Compound; Symmetry; Method; Result; expt.
aluminum orthotantalate (AlTaO4); I41md, #109; PBEsol; "lowest ω_opt(Γ) (< 0 if imaginary) 98.25 cm-1; ε∞ (isotropic average) 4.746; polarization-averaged long-wavelength refractive index 2.179; optical birefringence (extraordinary minus ordinary) 0.027"; -
CaCu2Si2; I4/mmm; PET-OMat-S (machine-learned potential); volume 16.3 A^3/atom; volume = 16.32 Å³/atom (diffraction)
wurtzite AlN; P63mc; r2SCAN; hole effective mass mh* harmonically averaged over directions 0.683 mₑ; -
1T-SnSSe; -; LDA; B0 38 GPa; -